DFT results

Formula; Space group; System; Method; Remark; Result; experiment
α-arsenic telluride; -; biaxially strained by +1% in the (001) plane; HSE06+D3; -; "lattice constant a 14.61 Å; lattice constant b 4.032 Å; lattice constant c 9.856 Å; density 6.125 g/cm³; mean distance to the nearest neighbour 2.682 Å; shortest distance from Te to its first shell of neighbours 2.624 Å"; "As2Te3 (C2/m): a = 14.337, b = 4.015, c = 9.887 Å (powder diffraction, on the paper's own axes); unstrained As2Te3 (monoclinic, C2/m): density = 6.25 g/cm³"
Ge2Ru3Ta; P4/mmm, #123; -; PBEsol; -; "lattice constant a 2.992 Å; lattice constant c 9.453 Å; density 12.35 g/cm³; mean distance to the nearest neighbour 2.601 Å; shortest distance from Ge to its first shell of neighbours 2.562 Å; longest distance from Ge to its first shell of neighbours 2.608 Å"; -
anatase hafnium oxide; -; under 6 GPa pressure; r2SCAN; -; "lattice constant a 3.953 Å; lattice constant c 10.31 Å; density 8.677 g/cm³; mean distance to the nearest neighbour 2.033 Å; shortest distance from Hf to its first shell of neighbours 2.033 Å; longest distance from Hf to its first shell of neighbours 2.103 Å"; HfO2 (phase not stated) at ambient pressure: density = 10 g/cm³
C49 titanium disilicide; Cmcm, #63; under uniaxial strain of +1.5% in the [001] direction; r2SCAN; -; "lattice constant a 3.511 Å; lattice constant b 13.48 Å; lattice constant c 3.618 Å; density 4.035 g/cm³; mean distance to the nearest neighbour 2.502 Å; shortest distance from Si to its first shell of neighbours 2.391 Å"; "TiSi2 (Cmcm): a = 3.55, b = 13.49, c = 3.55 Å (film, X-ray diffraction, on the paper's own axes); unstrained TiSi2 (C49, Cmcm): density = 3.9 g/cm³"
HgZnSSe; R3m; -1% biaxial strain in the (0001) plane; r2SCAN; -; "lattice constant a 4.029 Å; lattice constant c 40.97 Å; density 6.522 g/cm³; mean distance to the nearest neighbour 2.462 Å; shortest distance from Hg to its first shell of neighbours 2.502 Å; longest distance from Hg to its first shell of neighbours 2.625 Å"; -
MgCd2Zn3Te6; Cm; -; HSE06; -; "lattice constant a 14.94 Å; lattice constant b 4.476 Å; lattice constant c 12.67 Å; density 5.260 g/cm³; mean distance to the nearest neighbour 2.704 Å; β of the conventional cell 115.5 °"; -
Bi2OS2; P4/nmm; -; r2SCAN+D3(BJ); -; "lattice constant a 3.945 Å; lattice constant c 13.91 Å; density 7.639 g/cm³; mean distance to the nearest neighbour 2.496 Å"; a = 3.961, c = 13.802 Å (tetragonal layered, CeOBiS2 type, 300 K, synchrotron powder XRD)
CsCl-type ruthenium monosilicide; Pm-3m, #221; under uniaxial strain of -2.4% in the [111] direction; r2SCAN; -; "lattice constant a 2.908 Å; density 8.728 g/cm³; mean distance to the nearest neighbour 2.462 Å; shortest distance from Si to its first shell of neighbours 2.462 Å; longest distance from Si to its first shell of neighbours 2.537 Å; mean transverse strain 0.923 %"; "unstrained RuSi (CsCl type, Pm-3m): a = 2.909 Å; unstrained RuSi (β, B2, Pm-3m): density = 8.5 g/cm³"
Ag3SSe3Ta; R3m, #160; -; r2SCAN; -; "lattice constant a 8.638 Å; lattice constant c 11.00 Å; density 5.421 g/cm³; mean distance to the nearest neighbour 2.455 Å"; -
AlGaLa2; C2, #5; -; r2SCAN; -; "lattice constant a 4.645 Å; lattice constant b 11.59 Å; lattice constant c 4.284 Å; density 5.394 g/cm³; mean distance to the nearest neighbour 2.949 Å; mean distance from Ga to its 2 nearest neighbours 2.622 Å"; -
ilmenite-type sodium niobate; -; -; r2SCAN; -; "lattice constant a 5.343 Å; lattice constant c 15.54 Å; density 4.251 g/cm³; mean distance to the nearest neighbour 1.983 Å"; "a = 5.343, c = 15.649 Å (time-of-flight powder neutron diffraction); NaNbO3 (orthorhombic, Pbcm): density = 4.55 g/cm³"
Al2NP; P3m1; +1.6% biaxial strain in the (11-20) plane; r2SCAN; -; "lattice constant a 3.496 Å; lattice constant c 5.847 Å; density 2.689 g/cm³; mean distance to the nearest neighbour 2.033 Å; shortest distance from P to its first shell of neighbours 2.256 Å; longest distance from P to its first shell of neighbours 2.385 Å"; -
F (fluorine); Fmmm, #69; under 2 GPa pressure; HSE06+D3; doubtful: two programs disagree under rVV10; "lattice constant a 3.032 Å; lattice constant b 4.959 Å; lattice constant c 7.005 Å; density 2.396 g/cm³; mean distance to the nearest neighbour 1.388 Å; shortest distance from F to its first shell of neighbours 1.388 Å"; F2 (solid) at ambient pressure: density = 1.9 g/cm³
GeO4Si; Cmmm, #65; -; r2SCAN; -; "lattice constant a 6.045 Å; lattice constant b 6.111 Å; lattice constant c 2.770 Å; density 5.345 g/cm³; mean distance to the nearest neighbour 1.803 Å"; -
ErPdSb; F-43m; -; PBEsol; -; "lattice constant a 6.515 Å; density 9.498 g/cm³; mean distance to the nearest neighbour 2.821 Å; mean distance from Sb to its 4 nearest neighbours 2.821 Å"; a = 6.472 Å (single crystal, single-crystal X-ray diffraction)
Ac2AsBrH2; P-3m1, #164; -; r2SCAN; -; "lattice constant a 4.331 Å; lattice constant c 8.554 Å; density 7.300 g/cm³; mean distance to the nearest neighbour 2.743 Å; mean distance from As to its 12 nearest neighbours 3.254 Å"; -
TeO3; R-3c; -1.5% biaxial strain in the (11-20) plane; r2SCAN; -; "lattice constant a 4.895 Å; lattice constant c 12.88 Å; density 6.480 g/cm³; mean distance to the nearest neighbour 1.906 Å; shortest distance from O to its first shell of neighbours 1.902 Å; longest distance from O to its first shell of neighbours 1.915 Å"; unstrained TeO3 (R-3c): a = 4.908, c = 13.061 Å (diffraction), density = 5.07 g/cm³
MgPtSc; Cmcm, #63; -; r2SCAN; -; "lattice constant a 4.327 Å; lattice constant b 9.252 Å; lattice constant c 5.585 Å; density 7.853 g/cm³; mean distance to the nearest neighbour 2.768 Å"; -
C6N4; P21/c; at 1 GPa; r2SCAN+D3(BJ); -; "lattice constant a 6.711 Å; lattice constant b 5.860 Å; lattice constant c 9.199 Å; density 1.524 g/cm³; mean distance to the nearest neighbour 1.195 Å; shortest distance from C to its first shell of neighbours 1.152 Å"; C6N4 (P21/c): b = 6.214 Å (295 K, diffraction, on the paper's own axes)
Ba2ScSbO6; Fm-3m; -; r2SCAN; -; "lattice constant a 8.221 Å; density 6.424 g/cm³; mean distance to the nearest neighbour 2.191 Å; mean distance from Ba to its 12 nearest neighbours 2.907 Å"; "a = 8.2 Å (powder X-ray diffraction); Ba2ScSbO6 (tetragonal): density = 6.54 g/cm³"
PbSe2 (lead diselenide); Pa-3, #205; -; HSE06; -; "lattice constant a 7.238 Å; density 6.396 g/cm³; mean distance to the nearest neighbour 2.602 Å; shortest distance from Se to its first shell of neighbours 2.357 Å; longest distance from Se to its first shell of neighbours 2.357 Å"; -
rhombohedral perovskite potassium niobate; -; -; r2SCAN; -; "lattice constant a 5.680 Å; lattice constant c 6.985 Å; density 4.595 g/cm³; mean distance to the nearest neighbour 2.065 Å; shortest distance from O to its first shell of neighbours 1.892 Å; longest distance from O to its first shell of neighbours 2.143 Å"; KNbO3 (Amm2): density = 4.59 g/cm³ (298 K)
BrCa4ClH6; C2/m, #12; biaxially strained by +0.75% in the (010) plane; r2SCAN; -; "lattice constant a 15.12 Å; lattice constant b 3.847 Å; lattice constant c 6.758 Å; density 2.660 g/cm³; mean distance to the nearest neighbour 2.409 Å; shortest distance from Ca to its first shell of neighbours 2.231 Å"; -
GaInIr2; P4/mmm, #123; -; r2SCAN; -; "lattice constant a 2.987 Å; lattice constant c 6.860 Å; density 15.44 g/cm³; mean distance to the nearest neighbour 2.665 Å"; -
Ge3SiSn4; Pmm2, #25; -; r2SCAN; -; "lattice constant a 4.291 Å; lattice constant b 4.300 Å; lattice constant c 12.28 Å; density 5.284 g/cm³; mean distance to the nearest neighbour 2.608 Å; shortest distance from Sn to its first shell of neighbours 2.645 Å"; -
CV2; P-3m1; +2% uniaxial strain along [0001]; r2SCAN; -; "lattice constant a 2.867 Å; lattice constant c 4.592 Å; density 5.785 g/cm³; mean distance to the nearest neighbour 2.021 Å; shortest distance from V to its first shell of neighbours 2.021 Å; longest distance from V to its first shell of neighbours 2.021 Å"; "unstrained CV2 (Mo2C type, P-3m1): density = 5.75 g/cm³ (x-ray); unstrained CV2 (Mo2C type, pseudohexagonal, P-3m1): a = 2.906, c = 4.597 Å"
hcp argon; -; under 8 GPa pressure; HSE06+D3; -; "lattice constant a 3.221 Å; lattice constant c 5.261 Å; density 2.807 g/cm³; mean distance to the nearest neighbour 3.221 Å; shortest distance from Ar to its first shell of neighbours 3.221 Å; longest distance from Ar to its first shell of neighbours 3.221 Å"; "Ar (fcc, Fm-3m) at ambient pressure: density = 1.623 g/cm³ (at low temperature); Ar (hcp, P63/mmc) at ambient pressure: a = 3.76, c = 6.141 Å (below -189.40 C)"
h-BN; P63/mmc; -; r2SCAN+rVV10; -; "lattice constant a 2.502 Å; lattice constant c 6.462 Å; density 2.352 g/cm³; mean distance to the nearest neighbour 1.445 Å; shortest distance from N to its first shell of neighbours 1.445 Å; longest distance from N to its first shell of neighbours 1.445 Å"; a = 2.504, c = 6.661 Å (hexagonal (layered)), density = 2.25 g/cm³ (graphite-like, crystal specific gravity)
CsCl-type AlPt; -; -; PBEsol; -; "lattice constant a 3.060 Å; density 12.87 g/cm³; mean distance to the nearest neighbour 2.650 Å"; AlPt (P213): density = 12.8 g/cm³ (X-ray)
PdRh2Zn3; P4/mmm, #123; -; r2SCAN; -; "lattice constant a 3.002 Å; lattice constant c 8.977 Å; density 10.44 g/cm³; mean distance to the nearest neighbour 2.582 Å; shortest distance from Pd to its first shell of neighbours 2.631 Å; longest distance from Pd to its first shell of neighbours 2.631 Å"; -
Ge2SiSn2; Cm, #8; -; PBEsol; -; "lattice constant a 21.93 Å; lattice constant b 4.209 Å; lattice constant c 5.970 Å; density 5.138 g/cm³; mean distance to the nearest neighbour 2.500 Å; β of the conventional cell 105.5 °"; -
AlN2Sc; P3m1, #156; under 7.5 GPa pressure; r2SCAN; -; "lattice constant a 3.290 Å; lattice constant c 5.074 Å; density 3.490 g/cm³; mean distance to the nearest neighbour 1.916 Å; shortest distance from Al to its first shell of neighbours 1.854 Å; longest distance from Al to its first shell of neighbours 1.955 Å"; -